Computed values

Ag4Cl3Br (space group I-42m), +1.5% uniaxial strain along [001]
functional: r2SCAN meta-GGA
remark: without LO-TO splitting
ω_max(Γ): 197 cm⁻¹

Au5Cu4 (space group No. 139)
functional: EAM (force field)
remark: doubtful: it relaxed to a cell whose proportions differ from the given one's by over 8%; without LO-TO splitting
ω_max(Γ): 170 cm⁻¹

Ga2Al2N3As (space group Cmm2)
functional: r2SCAN meta-GGA
remark: without LO-TO splitting
ω_max(Γ): 587 cm⁻¹

L12 Pt3Ag (space group Pm-3m), -1% uniaxial strain along [110]
functional: HSE06 hybrid DFT
remark: without LO-TO splitting
ω_max(Γ): 207 cm⁻¹

Cd3Zn2S4Te (space group No. 160)
functional: Stillinger-Weber (force field)
remark: without LO-TO splitting
ω_max(Γ): 442 cm⁻¹

Pt5Cu (space group No. 189)
functional: PET-OMat-S (machine-learned potential)
remark: without LO-TO splitting
ω_max(Γ): 179 cm⁻¹

ZnTe (zinc telluride) (space group No. 181), +2.25% [0001] uniaxial strain
functional: HSE06 hybrid DFT
remark: without LO-TO splitting
ω_max(Γ): 184 cm⁻¹
experiment: unstrained ZnTe (F-43m): highest zone-centre phonon 176.8 cm⁻¹ (inelastic neutron scattering at room temperature)

CsCl-type rhodium aluminide, +2% strain along [110], no Poisson relaxation
functional: HSE06 hybrid DFT
remark: without LO-TO splitting
ω_max(Γ): 285 cm⁻¹

NiSnF6 (space group R-3), at 5 GPa
functional: MACE-MPA-0 (machine-learned potential)
remark: without LO-TO splitting
ω_max(Γ): 611 cm⁻¹

Pd5Ag3 (space group No. 65), +1.6% strain along [010], no Poisson relaxation
functional: EAM (force field)
remark: without LO-TO splitting
ω_max(Γ): 195 cm⁻¹

α-yttrium dicarbide, +1% [110] uniaxial strain
functional: N12
remark: without LO-TO splitting
ω_max(Γ): 1715 cm⁻¹

TiSi4C5 (space group Imm2)
functional: DFT (PBEsol)
remark: without LO-TO splitting
ω_max(Γ): 845 cm⁻¹